{"compound": "monoclinic Pb6S5Se", "space_group": "#12", "method": "DFT-PBE", "GH [GPa]": 30.45, "Young's modulus (Voigt–Reuss–Hill average) [GPa]": 76.33, "VRH Poisson's ratio": 0.253, "aggregate compressional wave velocity VP [km s⁻¹]": 3.547, "transverse elastic wave velocity in the polycrystal [km s⁻¹]": 2.039}
{"compound": "(0 1 0)-oriented orthorhombic Cu2ClI surface", "space_group": "#26", "system": "7.0-Å-thick slab", "method": "PBE+D3(BJ)", "remark": "doubtful: it includes the strain energy of another functional's geometry", "surface energy [J m⁻²]": 0.10}
{"compound": "rhombohedral SrCdF4", "space_group": "#166", "system": "silver-on-strontium substitution, 1 out of 4", "method": "DFT-PBEsol", "substitution energy [eV]": 8.97}
{"compound": "monoclinic MgZn3O4", "space_group": "#6", "method": "DFT (r2SCAN)", "hole effective mass (harmonic mean over directions) [m0]": 0.749}
{"compound": "tetragonal Cd2HgZnTe4", "space_group": "#82", "system": "gallium-on-mercury substitution, 1 out of 4", "method": "PET-MAD-S 1.6 (machine-learned potential)", "substitution energy [eV]": -0.24}
{"compound": "alpha-silicon nitride", "system": "germanium-on-nitrogen substitution (site 4 of 4), 1 out of 16", "method": "DFT-PBEsol", "calculated largest eigenvalue gap in the neighborhood of the Fermi level [eV]": 2.230, "calculated E_LUMO − E_HOMO [eV]": 0.445, "observed": "undoped Si3N4 (P31c): optical gap = 5.6 eV (powder, diffuse reflectance edge)"}
{"compound": "β-GaAlO3", "space_group": "C2/m", "system": "(100) surface, 11.8 Å film", "method": "PBE0@PBE", "calculated smallest valence-to-conduction band gap at the same k-point [eV]": 5.485, "observed": "GaAlO3 (alloy, R-3c): band gap = 6.45 eV (film, XPS energy-loss onset)"}
{"compound": "In3GaS4", "system": "2D sheet", "method": "DFT-PBEsol", "max. Γ phonon freq. (computed cell) [cm-1]": 328.1, "enthalpy of mixing from the two-dimensional end members GaS and InS of the same structure type [meV/atom]": 15.83}
{"compound": "(11-20)-oriented trigonal In2AlP2As surface", "space_group": "#156", "system": "8.3-Å-thick slab", "method": "DFT (LDA)", "ionization potential [eV]": 5.49}
{"compound": "orthorhombic MgCdZn2O4", "space_group": "#38", "system": "silver-on-cadmium substitution, 1 out of 4", "method": "MS2", "total spin magnetic moment of the cell [μ_B]": 1, "maximum spin magnetic moment on a single atom [μ_B]": 0.340}
{"compound": "(11-20)-oriented rhombohedral Al5P3As2 surface", "space_group": "#160", "system": "7.9-Å-thick slab", "method": "DFT-PBEsol", "electron affinity χ [eV]": 4.43}
{"compound": "rock-salt LiCl", "space_group": "Fm-3m", "method": "DFT (LDA)", "formation energy per atom [eV per atom]": -2.04, "observed": "formation enthalpy = -408.6 kJ/mol (298 K)"}
{"compound": "B2 CoAl", "space_group": "Pm-3m", "system": "(110) surface, 8.1 Å film", "method": "EAM (force field)", "surface energy [J m⁻²]": 1.16}
{"compound": "tetragonal LaScTaNbO8", "space_group": "#82", "method": "DFT-PBEsol", "V/N [Å³ per atom]": 12.2}
{"compound": "SnSiO4", "space_group": "Pnc2", "method": "PBE+D3", "me* [m0]": 0.27}
{"compound": "rhombohedral Ti3Hf2C2N3", "space_group": "#160", "system": "tantalum-on-hafnium substitution (site 1 of 2), 1 out of 8", "method": "DFT-PBEsol", "density of electronic states g(E) within roughly 0.4 eV on either side of the Fermi level [states/eV per atom]": 0.314}